Computed values

When Rb2SnCl6 (Fm-3m) is measured, the volume is 28.94 Å³/atom (diffraction). According to PBEsol, vacancy-ordered double perovskite Rb2SnCl6 (Fm-3m) has a cell volume per atom of 28.5 Å3/atom.